Computed values

According to evGW0, RuSe2 in Pa-3 has a calculated energy gap of 0.50 eV. In experiments on RuSe2 (Pa-3), the optical gap is 1.0 eV (298 K). At the DFT (r2SCAN) level, LaIn3S6 in P21/m shows a formation energy of -1.18 eV per atom. According to DFT (r2SCAN), LaNi2SnSb in P4/nmm has a density ρ of 8.21 g/cc, an energy relative to competing phases of 8 meV per atom, a cohesive energy (E_coh) of 4.52 eV per atom and a density of states at the Fermi energy of 0.46 per eV per atom. At the DFT (r2SCAN) level, Ce4Ni3Pt in Pmm2 (remark: the magnetic order is undecided) shows a largest atom-resolved magnetic moment of 0.88 μ_B, a magnetic polarization J of 0.28 T, an unsigned degree of spin polarisation at E_F of 57 % and an energy of the lowest non-ferromagnetic order relative to the ferromagnetic state of 8 meV per magnetic atom. According to hybrid DFT (HSE06), cubic Y2O3 has a calculated E_g^dir of 5.72 eV, a calculated energy gap including spin-orbit interaction of 5.68 eV, a density ρ of 5.05 g/cc and an energy relative to competing phases of -580 meV per atom. In the lab, Y2O3 (Ia-3) shows an optical gap of 5.61 eV (polycrystal, Tauc analysis of the UV absorption edge), a band gap of 5.5 eV and a density of 5.01 g/cm³ (298 K). According to a learned potential (on structures that it relaxed and DFT didn't), Ba3MnNb2O9 in P-3m1 (ion: H, by: interstitial, directions: 1) has a hydrogen interstitial migration energy along the most favorable pathway (machine-learning potential) of 0.638 eV. According to DD-RSH-CAM with spin-orbit coupling, InCl3 in Cmcm has a calculated energy gap of 4.99 eV. According to r2SCAN+U ΔSCF, scaled to measurement, Sr3(BO3)2 in R-3c has a predicted lowest 4f → 5d excitation energy of Eu²⁺ of 2.66 eV. According to DFT (r2SCAN), Sc2GeTe in R-3m has a volume of 23.4 A^3/atom. According to r2SCAN+U, Gd3CuO6 in Cmc21 has a G of 51 GPa and an elastic modulus (E) of 135 GPa. According to an optimally tuned hybrid (PBE-based, with a spin-orbit correction), SrAl4O7 in C2/c has an excess of the minimum direct energy gap over E_g as predicted by the optimally tuned hybrid of 0.00 eV. According to DD-r2SCANH with spin-orbit coupling, CdAlSbSe in R3m has a calculated energy gap of 1.29 eV. At the DFT (r2SCAN) level, a dilute Ge solute in FeB-type HfB in Pnma shows an enthalpy of solution of Ge of -0.57 eV, an enthalpy of solution of Ge at saturation of 1.58 eV and a misfit volume of Ge of 10.1 Å3. According to DFT (r2SCAN), Mg6TiO8 in Fm-3m has a G of 109 GPa and an elastic modulus (E) of 263 GPa. According to revTPSS, hexagonal Pd2Ge has a formation energy of -0.61 eV per atom. According to DFT (r2SCAN), cubic Laves phase YbNi2 has a G of 54 GPa and an elastic modulus (E) of 140 GPa. At the the study of a defect (r2SCAN, against HSE06's band edges) level, Hg on Be's site in Be2SnSiAs4 in I-4 shows a defect formation energy for a midgap Fermi level, minimized over the allowed atomic chemical potentials of 0.45 eV and a defect formation energy E_f (most stable site, E_F at mid-gap, growth conditions favoring the defect) of 0.45 eV. At the r2SCAN+rVV10 level, InGaBi2 in I-42d shows a smallest unscreened plasma frequency for any polarisation direction of 0.59 eV, an ω_p (maximum over directions) of 0.60 eV, an a-axis plasma energy ħω_p of 0.59 eV, a b-axis plasma frequency of 0.59 eV, an ω_p,c of 0.60 eV and a v_F (rms) of 3.75 10⁵ m/s. At the DFT (r2SCAN) level, RbPt5Ge2 in P4/mmm shows a B_0 of 57 GPa. According to DFT (r2SCAN), HfTiN in Cmmm has a magnetization M of 0.00 μ_B/atom. According to DFT (r2SCAN), a (0001) slab of Ca2PI in R-3m (remark: may be polar) has a surface energy of 0.91 J/m². At the hybrid DFT (HSE06) level, CdSiN2 in Pmc21 shows a calculated E_g^dir of 2.41 eV. At the r2SCAN+rVV10 level, the (103) surface of TlHo3Te2 in Immm shows a WF of 3.59 eV. According to RPBE, a (112) slab of SrAg2Si2 in I4/mmm has a ΔE_H (RPBE) of -0.31 eV. At the r2SCAN+rVV10 level, Sm10Sb3Te3 in P-62m (remark: 4f moments left out) shows a magnetization M of 0.00 μ_B/atom. At the DFT (r2SCAN) level, CdCrO4 in I41/a shows a Fröhlich polaron coupling constant α_e of conduction-band electrons of 3.42, an E_b of the large electron polaron of 152.0 meV, a Fröhlich hole–LO-phonon coupling constant α of 3.82, a Fröhlich polaron binding energy for holes of 171.1 meV, a Fröhlich polaron mass for holes of 5.214 mₑ and a high-frequency relative permittivity used in polaron modelling of 4.94. At the DFT (r2SCAN) level, an interstitial He atom in MgHf3N in Cmcm shows an E_bind (single He interstitial) of -2.42 eV, a change in cell volume induced by one extra helium atom of 5.2 Å3 and a net cell magnetic moment change ΔM for one added He atom of 0.00 μ_B. According to DFT (r2SCAN), a (331) slab of Pt7Cd in Fm-3m has a surface energy of 1.76 J/m². At the DFT (r2SCAN) level, a (0001) slab of HfRh3Ge2 in P63/mmc shows a surface energy of 1.64 J/m². At the r2SCAN+rVV10 level, LaGa in C2/m shows a G of 20 GPa and an elastic modulus (E) of 50 GPa. At the hybrid DFT (HSE06) level, Ba4Ti3O10 in Fmm2 shows a calculated energy gap of 3.72 eV. At the DFT (r2SCAN) level, a (001) slab of Cu2HgSnTe3Se in Cm shows a surface energy of 0.28 J/m².